First-principles data

| Formula | Symmetry | System | Method | Remark | Result | lab value |
|---|---|---|---|---|---|---|
| YRe3B2 | P6/mmm | - | r²SCAN | - | magnetic moment per atom 0.00 μ_B/atom | - |
| LaScGe | I4/mmm, no. 139 | - | r²SCAN | - | K0 65 GPa | - |
| CsFe₄Sb₁₂ | Im-3, no. 204 | - | r²SCAN | - | volume per atom 23.9 Å3/atom | - |
| NbFeCo₂ | Fm-3m, no. 225 | - | r²SCAN | - | density 8.46 g/cm^3; energy above the lowest-energy combination of other phases 56 meV/atom; cohesive energy of the solid 5.25 eV per atom; DOS at the Fermi level 0.46 per eV per atom | - |
| Q-phase NaNbO₃ | - | - | HSE06 | - | computed energy band gap 3.84 eV | optical gap = 3.52 eV (orthorhombic, powder, diffuse reflectance Tauc plot) |
| CaFeSbBr7 | P-1 | - | r2SCAN+rVV10 | the magnetic order is undecided | largest local moment 3.58 Bohr magnetons; spontaneous magnetization 0.15 T; energy by which FM order is favored over the best competing order 0.0 meV per magnetic atom | - |
| AlWO4 | C2/m | - | r2SCANh | - | enthalpy of formation -2.70 eV per atom | - |
| BaCdZnP2 | P3m1 | - | r2SCAN+rVV10 | - | density 5.28 g/cm^3; cohesive energy of the solid 3.21 eV per atom | - |
| Y₁₃Rh₄Sb₉Te₄ | P-1, no. 2 | - | r²SCAN | - | volume per atom 27.8 Å3/atom | - |
| NiAs₂O₆ | P-31m, no. 162 | - | r²SCAN | - | rigidity modulus 97 GPa; Young's modulus E 245 GPa | - |
| BaBe₂O₃ | P6₃/mmc, no. 194 | - | r2SCAN+rVV10 | - | enthalpy of formation -2.88 eV per atom | - |
| Ir₃PtSi₄ | Pm, no. 6 | - | r²SCAN | - | enthalpy of formation -0.77 eV per atom | - |
| ThIn | P4/mmm, no. 123 | - | the learned potential PET-MAD, at its own relaxed structure and not DFT's | - | MLIP-relaxed volume 27.72 Å3/atom; formation energy from a machine learning potential at its own optimized geometries -0.483 eV per atom; ML-potential decomposition energy (negative if stable, all structures relaxed with the same potential) 19 meV/atom | ThIn (Pbcm): volume = 29.22 Å³/atom (diffraction) |
| CsCdAs | P63/mmc | compare: structure | PBE | - | V_atom (PBE) 36.55 Å3/atom; PBE formation energy -0.409 eV per atom | - |
| YNiTe | P4/nmm, no. 129 | - | PBE | - | enthalpy of formation -0.58 eV per atom | - |
| CoMn₂O₆ | P4₂/mnm, no. 136 | - | r²SCAN | - | enthalpy of formation -1.69 eV per atom | - |
| CrVO₃ | R-3, no. 148 | - | r2SCAN+U | - | enthalpy of formation -2.44 eV per atom | - |
| KNO | C2/m | - | DD-r2SCANH | - | Eg^dir − Eg (DD-r2SCANH) 0.13 eV | - |
| BiOF | P4mm | - | PBE | - | density 8.32 g/cm^3; energy above the lowest-energy combination of other phases 41 meV/atom; cohesive energy of the solid 4.03 eV per atom | BiOF (E0_1 type, P4/nmm): density = 9.1 g/cm³ |
| CaV₂SiO₆ | Cc, no. 9 | - | r2SCAN+U | - | volume per atom 11.6 Å3/atom | - |
| Cs₂AgI₃ | Cmc2₁, no. 36 | - | PBE | - | enthalpy of formation -1.12 eV per atom | - |
| LuBiO₂Cl₂ | Amm2, no. 38 | - | r2SCAN+rVV10 | - | density 6.88 g/cm^3; energy above the lowest-energy combination of other phases 74 meV/atom; cohesive energy of the solid 4.94 eV per atom | - |
| EuAlH₅ | P2₁, no. 4 | - | r²SCAN | - | largest local moment 6.68 Bohr magnetons; spontaneous magnetization 1.18 T; energy by which FM order is favored over the best competing order 4 meV per magnetic atom | - |
| C15 LuCo₂ | - | - | r²SCAN | - | largest local moment 1.53 Bohr magnetons; spontaneous magnetization 0.59 T; absolute DOS spin polarization at EF 67 %; energy by which FM order is favored over the best competing order 63.3 meV per magnetic atom | - |
| Cs₃AuBr₂ | Immm, no. 71 | - | r2SCAN+rVV10 | - | magnetic moment per atom 0.00 μ_B/atom | - |
| Rb₂CoO₃ | C2/m, no. 12 | - | r²SCAN | - | largest local moment 2.75 Bohr magnetons; spontaneous magnetization 0.00 T; energy by which FM order is favored over the best competing order -375.2 meV per magnetic atom | - |
| FeV₂Se₄ | C2/m, no. 12 | - | r²SCAN | - | computed energy band gap 0.00 eV | - |
| Bi2MgPtO6 | P21/c | - | r²SCAN | - | magnetic moment per atom 0.00 μ_B/atom | - |
| CN₂S₂Cl₂ | Cmcm, no. 63 | - | r2SCAN+D4 | - | magnetic moment per atom 0.00 μ_B/atom | - |
| Ba₂Be₂HfO₆ | Immm, no. 71 | - | r²SCAN | - | magnetic moment per atom 0.00 μ_B/atom | - |
| K₁₂Fe₂₄O₄₁ | P2/m, no. 10 | - | r2SCAN+U | the magnetic order is undecided | magnetic moment per atom 0.23 μ_B/atom | - |
| CsMnBr2Cl2 | R-3 | - | r²SCAN | - | computed energy band gap 1.16 eV | - |